Comparing methods with experiment: melting point

LaAu (Cmcm)
- calculated, r2SCAN: 1295 K
- expt.: 1598 K

chalcopyrite CuGaTe2 (I-42d)
- calculated, PBEsol: 843.6 K
- expt.: 1150 K (chalcopyrite)

α-CsCl
- calculated, r2SCAN: 734.3 K
- expt.: 915 K
- expt.: 645 °C, or 918 K
- expt.: 646 °C, or 919 K (cubic)
- expt.: 638 °C, or 911 K

orthorhombic LaInO3 (Pnma)
- calculated, PET-MAD corrected by r²SCAN, by thermodynamic integration: 1867 K
- expt.: 2150 K (roughly)

Pt (Fm-3m)
- calculated, r2SCAN: 1552 K
- calculated, PBEsol: 1830 K
- expt.: 2046 K (fcc)

stannite Cu2CdSiTe4
- calculated, PBEsol: 698.5 K
- expt.: 650 °C, or 923 K (tetragonal, incongruent)
- expt.: 657 °C, or 930 K (tetragonal, incongruent)

cubic perovskite CsCaBr3
- calculated, r2SCAN: 941 K
- expt.: 1096 K (differential thermal analysis)
- expt.: 821 °C, or 1094 K (congruent, differential thermal analysis)

chalcopyrite CuAlS2
- calculated, PBEsol: 1302 K
- expt.: 1575 K
- expt.: 1570 K